Calculated properties

In the lab, WP2 (alpha, monoclinic OsGe2-type, C2/m) shows a = 8.49, b = 3.162, c = 7.456 Å (single crystal, single-crystal X-ray diffraction, on the paper's own axes). In the lab, unstrained WP2 (α, C2/m) shows a density of 9.3 g/cm³. According to PBE, monoclinic WP$_{2}$ (-1% biaxial strain in the (001) plane) has a unit-cell parameter a of 8.441 Å, a lattice parameter b of 3.158 Å, a length of lattice vector c of 7.535 Å, a density of 9.287 g/cm³, a nearest-neighbor distance averaged over all atoms of 2.386 Å and a min. P–1NN distance of 2.185 Å. At the PBEsol level, CdZnW$_{2}$O$_{8}$ (P2, #3) (+1.6% biaxial strain in the (100) plane) shows a total energy per atom referenced to zero strain of 3.562 meV per atom and an average in-plane stress (σ$_{xx}$ + σ$_{yy}$)/2 (tensile > 0) of 3.198 GPa.